Simulation summary

With PBEsol, we obtain for cubic CoTi2S4 (space group #227) (remark: the magnetic order is undecided) a largest atomic moment of 1.11 μB, a magnetisation of 0.11 T, a size of the spin polarisation at Fermi level of 73 % and a lead of parallel spins over the best other order of 4 meV per magnetic atom. With r2SCAN, we obtain for ScTiO3 (space group R3c) a largest atomic moment of 0.61 μB, a magnetisation of 0.21 T, a size of the spin polarisation at Fermi level of 100 % and a lead of parallel spins over the best other order of 12 meV per magnetic atom. Calculations on monoclinic La2TcO5 (space group #11) with r2SCAN yield a largest atomic moment of 1.47 μB, a magnetisation of 0.00 T and a lead of parallel spins over the best other order of -138.2 meV per magnetic atom. Calculations on tetragonal LiPb2GdS4 (space group #139) with r2SCAN yield a largest atomic moment of 6.98 μB, a magnetisation of 0.00 T and a lead of parallel spins over the best other order of -3 meV per magnetic atom. Calculations on MgFeF6 (space group I4/mmm) with r2SCAN+U yield a largest atomic moment of 3.31 μB, a magnetisation of 0.42 T and a lead of parallel spins over the best other order of 3.7 meV per magnetic atom. With r2SCAN+U, we obtain for monoclinic MnAl2BO6 (space group #4) a largest atomic moment of 3.22 μB, a magnetisation of 0.00 T and a lead of parallel spins over the best other order of -18 meV per magnetic atom. With r2SCANh, we obtain for monoclinic Ba2N2(CN2) (space group #13) a largest atomic moment of 0.28 μB, a magnetisation of 0.00 T and a lead of parallel spins over the best other order of -287 meV per magnetic atom. Calculations on tetragonal SrFeO4 (space group #141) with r2SCAN+U yield a largest atomic moment of 1.38 μB, a magnetisation of 0.00 T and a lead of parallel spins over the best other order of -12 meV per magnetic atom. With r2SCAN, we obtain for monoclinic Cu2UO2(PO4)2 (space group #12) a largest atomic moment of 0.71 μB, a magnetisation of 0.00 T and a lead of parallel spins over the best other order of -14 meV per magnetic atom. With r2SCAN, we obtain for Pt2MnAl (space group Fm-3m) (remark: the magnetic order is undecided) a largest atomic moment of 4.03 μB, a magnetisation of 0.00 T, a size of the spin polarisation at Fermi level of 0.0 % and a lead of parallel spins over the best other order of -3 meV per magnetic atom. With r2SCAN, we obtain for tetragonal EuCuSF (space group #129) (remark: the magnetic order is undecided) a largest atomic moment of 6.72 μB, a magnetisation of 1.25 T and a lead of parallel spins over the best other order of 0.0 meV per magnetic atom. With r2SCAN, we obtain for cubic La3Al (space group #223) a largest atomic moment of 0.19 μB, a magnetisation of 0.10 T, a size of the spin polarisation at Fermi level of 2 % and a lead of parallel spins over the best other order of 6.9 meV per magnetic atom. Calculations on monoclinic SrCoF5 (space group #15) with r2SCAN+U yield a largest atomic moment of 3.10 μB, a magnetisation of 0.00 T and a lead of parallel spins over the best other order of -34.8 meV per magnetic atom. Calculations on cubic KNiCrF6 (space group #216) with r2SCAN+U yield a largest atomic moment of 2.44 μB, a magnetisation of 0.48 T and a lead of parallel spins over the best other order of 12.6 meV per magnetic atom. Calculations on monoclinic SrNbS2 (space group #15) with r2SCAN yield a largest atomic moment of 1.50 μB and a magnetisation of 0.00 T. Experimentally, Rh2FeSn (I4/mmm) has a saturation moment per atom of 0.925 μB. Calculations on Rh2FeSn (space group I4/mmm) with r2SCAN yield a largest atomic moment of 3.38 μB, a magnetisation of 0.81 T, a size of the spin polarisation at Fermi level of 8 % and a lead of parallel spins over the best other order of 126.8 meV per magnetic atom. Calculations on monoclinic V2FePt3 (space group #12) with r2SCAN yield a largest atomic moment of 3.19 μB, a magnetisation of 0.00 T and a size of the spin polarisation at Fermi level of 0.0 %. As measured, VOCl (Pmmn) has an ordered moment of 1.48 μB (orthorhombic, for V, 4 K). With r2SCAN+U+rVV10, we obtain for orthorhombic VOCl (space group #59) a largest atomic moment of 1.51 μB, a magnetisation of 0.00 T and a lead of parallel spins over the best other order of -13 meV per magnetic atom. With r2SCAN, we obtain for monoclinic ordered Zr1.5Ti0.5S3 (space group #12) a largest atomic moment of 0.68 μB, a magnetisation of 0.00 T, a size of the spin polarisation at Fermi level of 0.0 % and a lead of parallel spins over the best other order of -3 meV per magnetic atom. Calculations on rhombohedral ordered W0.6Mo0.4Cl3 (space group #148) with r2SCAN+U+rVV10 yield a largest atomic moment of 2.13 μB and a magnetisation of 0.00 T. Calculations on orthorhombic Fe4Co5Ge3 (space group #44) with r2SCAN yield a largest atomic moment of 3.00 μB, a magnetisation of 1.44 T, a size of the spin polarisation at Fermi level of 93 % and a lead of parallel spins over the best other order of 93 meV per magnetic atom. With HSE06, we obtain for orthorhombic K2RhO2 (space group #71) a largest atomic moment of 0.60 μB, a magnetisation of 0.14 T and a lead of parallel spins over the best other order of 3 meV per magnetic atom. Calculations on orthorhombic LaNb3O6 (space group #71) with r2SCAN yield a largest atomic moment of 0.27 μB, a magnetisation of 0.09 T, a size of the spin polarisation at Fermi level of 86 % and a lead of parallel spins over the best other order of 4.4 meV per magnetic atom. With PBE, we obtain for ZrCrP (space group Pnma) a largest atomic moment of 1.57 μB, a magnetisation of 0.00 T, a size of the spin polarisation at Fermi level of 0.0 % and a lead of parallel spins over the best other order of -49 meV per magnetic atom.